Computed values

We ran DFT (PBE) on Tl<sub>2</sub>MnF<sub>6</sub> (P-3m1, trigonal) and found that its cell volume per atom is 17.3 Å³ per atom.

We ran HSE06+D3 on alpha-PtO2 (P-3m1) and found that its cell volume per atom is 11.3 Å³ per atom.

We ran r2SCAN meta-GGA on CoRuF<sub>8</sub> (P-1, triclinic) and found that its cell volume per atom is 13.0 Å³ per atom.

We ran DFT (PBE) on 2H-CuAlO2 (P63/mmc) and found that its cell volume per atom is 10.2 Å³ per atom. In the lab, it shows a volume of 9.99 Å³/atom (diffraction).